At the LDA level, a sheet of ZrTiHf4S12 shows an ionization potential of 6.4 eV.

According to HSE06@PBE, a nanosheet of Pt4S4Te3Se (remark: doubtful) has an ionization potential of 6.6 eV.

At the PBEsol+D3(BJ) level, rutile-type MgH2(001) surface (18.0 Å film) shows an ionization potential of 5.3 eV.

According to r2SCAN, Si(111) surface (12.6 Å film, hydrogen-capped) has an ionization potential of 4.9 eV.

According to LDA, Cd2HgS2Se(010) surface (space group Cm) (8.3 Å film) has an ionization potential of 5.9 eV.

In the lab, ZnSe (phase not stated) shows an ionisation energy of 6.82 eV (photothreshold). According to HSE06@PBE, hexagonal ZnSe(10-10) surface (10.3 Å film) has an ionization potential of 6.3 eV.

According to PBE, a nanosheet of ordered GaTe0.5Se0.5 (under +0.5% of biaxial strain in its plane) (remark: doubtful) has an ionization potential of 5.7 eV.

At the HSEsol level, ordered Ga0.5Al0.5As(11-20) surface (space group P3m1) (10.0 Å film) shows an ionization potential of 5.7 eV.

According to PBE, InGaPAs(11-20) surface (space group P3m1) (8.3 Å film) has an ionization potential of 5.3 eV.

According to PBEsol, ordered Sn0.5Ge0.5O2(010) surface (space group Cmmm) (9.8 Å film) has an ionization potential of 7.2 eV.

According to HSE06, In2GaAs3(11-20) surface (space group P3m1) (4.3 Å film) has an ionization potential of 5.6 eV.

According to HSE06@PBE, a (110) film of PbSnTe2 (about 10 Å thick ({100} on the underlying cubic axes)) has an ionization potential of 4.1 eV.

When GeSe (orthorhombic (GeS-type, Pnma)) is measured, the ionisation energy is 5.47 eV (photoemission). According to LDA, a nanosheet of α-GeSe (space group Pnma) (3 layers) has an ionization potential of 4.4 eV.

At the PBEsol level, NaCl-type NaH(110) surface (11.9 Å film) shows an ionization potential of 4.1 eV.

At the revPBE level, a nanosheet of PtSSe (space group P-3m1) (3 layers) (remark: doubtful) shows an ionization potential of 5.4 eV.

According to LDA, the (100) surface of HgZnF4 (space group Cmmm) (10.5 Å film) has an ionization potential of 7.9 eV.

According to PBE, the (110) surface of 3C-SiC (space group F-43m) (15.5 Å film, hydrogen-capped) has an ionization potential of 5.1 eV.

At the HSE06 level, ordered Mg0.75Zn0.25O(11-20) surface (space group R-3m) (4.5 Å film) shows an ionization potential of 5.3 eV.

According to HSE06@PBE, ferroelectric orthorhombic HfO2(100) surface (7.8 Å film) has an ionization potential of 8.5 eV.

According to vdW-DF-cx, a nanosheet of Cd2In2O5 (space group P-3m1) (2 layers) has an ionization potential of 7.8 eV.

At the PBE level, Ge(311) surface (5.2 Å film, hydrogen-capped) shows an ionization potential of 5.2 eV.

At the PBE level, BiSbTe4(010) surface (space group C2/m) (9.2 Å film) shows an ionization potential of 4.1 eV.

According to PBEsol, MgLa2TiO6(11-20) surface (space group R-3) (8.4 Å film) has an ionization potential of 6.0 eV.

Experimentally, ZnTe (phase not stated) has an ionisation energy of 5.76 eV (photothreshold). According to PBE+D3(BJ), ZnTe(10-10) surface (space group P6_422) (13.5 Å film) has an ionization potential of 4.9 eV.

According to LDA, a nanosheet of Ge4SSeTe2 (space group Pm) (1 layer) (remark: doubtful) has an ionization potential of 4.8 eV.

According to PBEsol, tetragonal ZrO2(100) surface (7.2 Å film) has an ionization potential of 5.9 eV.

When GaP (F-43m) is measured, the ionisation energy is 5.86 eV. According to PBEsol, hexagonal GaP(10-10) surface (16.6 Å film) has an ionization potential of 5.2 eV.

At the PBEsol level, a (0001) film of Ge3N4 (about 8 Å thick, with Sb for the outermost N) shows an ionization potential of 5.2 eV.

According to PBEsol, cubic CsO4Cl(001) surface (16.2 Å film) has an ionization potential of 7.0 eV.

According to PBEsol+D3(BJ), a nanosheet of InGaSeTe (space group R3m) (1 layer) (remark: doubtful) has an ionization potential of 4.9 eV.

According to HSEsol, a sheet of MoSeTe (space group Pmn21) (4 layers) (remark: doubtful: the step to a band edge, which was taken from another method's bands, may not hold here) has an ionization potential of 5.3 eV.

At the PBE level, a sheet of PtSeTe (space group P3m1) (1 layer) (remark: doubtful) shows an ionization potential of 5.5 eV.